Computed values

Task: estimate the PBEsol result for bismite (bismuth sesquioxide) (biaxially strained by -1.5% in the (010) plane) (remark: doubtful).
Answer: m_e* 0.52 m_e

Q: What does mBJ give for orthorhombic KLaTi2O6 (space group Pmm2, No. 25) (at the lattice parameters of KLaHf2O6)?
A: The orientationally averaged effective hole mass (harmonic average) is 1.944 m_e.

Q: What does PBEsol give for a two-dimensional crystal of ordered WSe1.5S0.5 (remark: without LO-TO splitting)?
A: The ω_max(Γ) is 395 cm-1.

Measurements on unstrained Si (Ia-3) find a volume of 18.26 Å³/atom (diffraction).
Q: What does EDIP (force field) give for cubic elemental silicon (space group Ia-3, No. 206) (biaxially strained by -2% in the (001) plane)?
A: The mean atomic volume is 18.5 Å3/atom.